Computed values

With CHGNet 0.3.0+D3(BJ) (machine-learned potential), we obtain for MgZn3O4 [Cm] (+3% biaxial strain in the (001) plane) a volume of 12.3 Å³ per atom.

Calculations on LiFeO2 [R3m] with GGA-PBE (remark: not the ground state) yield a volume of 9.7 Å³ per atom.

With WC, we obtain for Zn₂PdPt [Pmmm, no. 47] (-1% (001) biaxial strain) a volume of 13.7 Å³ per atom.

With PET-OMat-S (machine-learned potential), we obtain for Cu₂S [R-3m, no. 166] a volume of 21.0 Å³ per atom. In experiments on Cu2S (P43212), the volume is 15.02 Å³/atom (diffraction).

Calculations on WVC [Pmn2₁, no. 31] (-1.6% uniaxial strain parallel to [100]) with GGA-PBEsol yield a volume of 11.4 Å³ per atom.

With PET-OMAD-S (machine-learned potential), we obtain for WGeSi [Pm, no. 6] a volume of 14.1 Å³ per atom.

With r2SCAN meta-GGA, we obtain for SiC [Pmma, no. 51] a volume of 10.6 Å³ per atom. Experiment gives SiC (R3m) a volume of 10.35 Å³/atom (diffraction).

With rev-vdW-DF2, we obtain for BP [P-6m2, no. 187] a volume of 16.0 Å³ per atom. As measured, BP (F-43m) has a volume of 11.77 Å³/atom (diffraction).

Calculations on MoTi₃Hf₂N₆ [Cm, no. 8] with SevenNet-0 (machine-learned potential) yield a volume of 10.4 Å³ per atom.

Calculations on NiTiSi₄ [Amm2, no. 38] (under 2 GPa pressure) with GGA-PBE yield a volume of 13.3 Å³ per atom.

Calculations on NaMgPO3 [Cmcm] with MACE-MPA-0 (machine-learned potential) yield a volume of 12.8 Å³ per atom.

Calculations on rock-salt ZrN [Fm-3m, no. 225] with GGA-PBE yield a volume of 12.1 Å³ per atom. As measured, it has a volume of 11.99 Å³/atom (diffraction).

With GGA-PBEsol, we obtain for TaScO₄ [P-4m2, no. 115] (under 6 GPa pressure) a volume of 10.1 Å³ per atom.

With PET-OMat-S (machine-learned potential), we obtain for YInAlGaO6 [R3] a volume of 11.1 Å³ per atom.

With r2SCAN+rVV10, we obtain for As₂Te₃ [C2/m, no. 12] (+1.6% uniaxial strain parallel to [100]) a volume of 29.6 Å³ per atom. Experiment gives unstrained As2Te3 (C2/m) a volume of 28.45 Å³/atom (diffraction).

With GGA-PBE, we obtain for Li2TiMoO6 [R3] a volume of 10.4 Å³ per atom.

With GGA-PBEsol, we obtain for Sn [P4/nmm, no. 129] (-1% uniaxial strain parallel to [001]) a volume of 27.3 Å³ per atom. As measured, unstrained Sn (I41/amd) has a volume of 27.06 Å³/atom (298 K, diffraction).

With GGA-PBE, we obtain for Co₂CuNb [P4/mmm, no. 123] a volume of 12.5 Å³ per atom.

Calculations on CaMg2Sb2 [P-3m1] (-1% uniaxial strain along [11-20]) with PET-OMAD-S+D3(BJ) (machine-learned potential) yield a volume of 26.2 Å³ per atom. In experiments on unstrained CaMg2Sb2 (P-3m1), the volume is 28.51 Å³/atom (diffraction).

With PET-MAD-S 1.6 (machine-learned potential), we obtain for MoIrO₅ [Pmma, no. 51] a volume of 11.5 Å³ per atom.

With PBE+D3(BJ), we obtain for AlGaB₂N₄ [P3m1, no. 156] a volume of 10.2 Å³ per atom.

Calculations on AlGa₂InP₄ [Cm, no. 8] with GFN1-xTB (tight binding) yield a volume of 22.9 Å³ per atom.

With DFT-LDA, we obtain for HgRu₃C [Pm-3m, no. 221] (remark: doubtful) a volume of 13.1 Å³ per atom.

Calculations on SnTiS₄ [P-3m1, no. 164] with PBE+D3(BJ) yield a volume of 20.4 Å³ per atom.

With GGA-PBE, we obtain for Sb2S2Te [I4/mmm] (at 4 GPa) a volume of 24.4 Å³ per atom.

With SevenNet-0 (machine-learned potential), we obtain for SnSiGe₂O₈ [P-1, no. 2] (-0.5% (001) biaxial strain) a volume of 9.9 Å³ per atom.

Calculations on TiHf₂ZrSi₄ [Pmm2, no. 25] with PET-OMAD-S (machine-learned potential) yield a volume of 16.6 Å³ per atom.

With rev-vdW-DF2, we obtain for Pb2SnI6 [P3m1] (+4.5% biaxial strain in the (0001) plane) a volume of 43.6 Å³ per atom.

Calculations on Zr₅SiN₈ [F-43m, no. 216] with GGA-PBEsol yield a volume of 12.5 Å³ per atom.

Calculations on rhombohedral Sb [R-3m, no. 166] (under 2 GPa pressure) with GGA-PBE yield a volume of 30.1 Å³ per atom. In experiments on Sb (R-3m) at ambient pressure, the volume is 29.96 Å³/atom (4 K, diffraction).

Calculations on Cu5AuSn2 [Amm2] (+1% biaxial strain in the (010) plane) with r2SCAN meta-GGA yield a volume of 15.2 Å³ per atom.

With PET-OMAD-S (machine-learned potential), we obtain for VTaK₂O₆ [Amm2, no. 38] (-0.75% (001) biaxial strain) a volume of 12.1 Å³ per atom.